Within HSE06, double perovskite Sr2CaWO6 in P21/c is found to have a calculated direct gap Eg^dir of 4.75 eV, a calculated E_gap with SO coupling of 4.66 eV, a D_calc of 5.94 g/cc and a ΔE vs. competing phases of -36 meV per atom. Experimentally, it has an optical gap of 3.6 eV (at room temperature, from the onset of optical absorption). Y4Ga2O9 in P21/c was studied in HSE06, where its calculated direct gap Eg^dir equals 5.33 eV and its calculated E_gap with SO coupling equals 5.33 eV. Within r2SCAN+rVV10, KWSbO6 in Ima2 is found to have a calculated direct gap Eg^dir of 3.63 eV. Within HSE06, YBi2O4I in P4/mmm is found to have a calculated direct gap Eg^dir of 2.81 eV. Within HSE06+D3, PbCuAsO4 in P2/c is found to have a calculated direct gap Eg^dir of 3.11 eV, a D_calc of 6.09 g/cc and a ΔE vs. competing phases of 30 meV per atom. Within HSE06, InGeTe3 in P-31m is found to have a calculated direct gap Eg^dir of 1.30 eV. Ba2ZnN2 in I4/mmm was studied in HSE06, where its calculated direct gap Eg^dir equals 1.34 eV. PoO2 in Fm-3m was studied in PBE0, where its calculated direct gap Eg^dir equals 5.02 eV, its D_calc equals 10.03 g/cc and its ΔE vs. competing phases equals 101 meV per atom. Experiment gives it a density of 8.96 g/cm³.